First-principles data

ordered Hf<sub>0.5</sub>Ti<sub>0.5</sub>O<sub>2</sub> (space group P2<sub>1</sub>/m, no. 11), (010) surface, t<sub>film</sub> = 7.3 Å / LDA+U / IP 7.62 eV
CuGaPCl (space group R3m), (11-20) surface, 3.9 Å film / revPBE+D3(BJ) / IP 5.27 eV
Pb<sub>2</sub>SnS<sub>3</sub> (space group Immm, no. 71), (010) surface, t<sub>film</sub> = 8.8 Å / DFT (r2SCAN) / IP 4.18 eV
PbF<sub>2</sub> (space group P2<sub>1</sub>2<sub>1</sub>2<sub>1</sub>, no. 19), (001) surface, t<sub>film</sub> = 16.1 Å / DFT (PBE) / IP 6.42 eV
ordered InP<sub>0.6</sub>As<sub>0.4</sub> (space group R3m, no. 160), (11-20) surface, t<sub>film</sub> = 8.6 Å / PBEsol+D3(BJ) / IP 5.03 eV
MnNiCl2Br2 (space group C2/m), sheet, 2 layers / DFT-LDA / IP 5.90 eV
Ge<sub>2</sub>SbBiSe<sub>5</sub> (space group P3m1, no. 156), ultrathin sheet, 1-layer / hybrid DFT (HSE06) (remark: doubtful) / IP 5.59 eV
AlYO<sub>3</sub> (space group R-3c, no. 167), (11-20) surface, t<sub>film</sub> = 5.3 Å / BLYP / IP 5.92 eV
Hg<sub>3</sub>AsSe<sub>3</sub>SI (space group P6<sub>3</sub>mc, no. 186), ultrathin sheet, 3 layers thick / r²SCAN+D3(BJ) (remark: doubtful) / IP 4.91 eV
ordered Mg<sub>0.5</sub>Zn<sub>0.5</sub>Se (space group P6<sub>3</sub>mc, no. 186), (10-10) surface, t<sub>film</sub> = 7.2 Å / hybrid DFT (HSE06) / IP 6.52 eV
CdTe, (110) surface, t<sub>film</sub> = 9.2 Å / PBE+D3 / IP 5.26 eV; vs experiment: ionisation energy = 5.8 eV ((110) face)
CdCl2 (space group R-3m), sheet, 3 layers / PBEsol+D3(BJ) / IP 7.95 eV
CuScTe<sub>2</sub> (space group P3m1, no. 156), (11-20) surface, t<sub>film</sub> = 8.5 Å / DFT (PBE) / IP 4.94 eV
GaN, (10-10) surface, t<sub>film</sub> = 8.3 Å / PBE0@PBE / IP 6.90 eV; vs experiment: GaN (P63mc): ionisation energy = 7.5 eV (p-type; sum of electron affinity and band gap)
cotunnite-type SrH2 (space group Pnma), (001) surface, 10.8 Å film / HSE06@PBE / IP 5.05 eV
ordered PbSe<sub>0.8</sub>Te<sub>0.2</sub> (space group C2/m, no. 12), (100) surface, t<sub>film</sub> = 6.3 Å / DFT (PBEsol) / IP 4.62 eV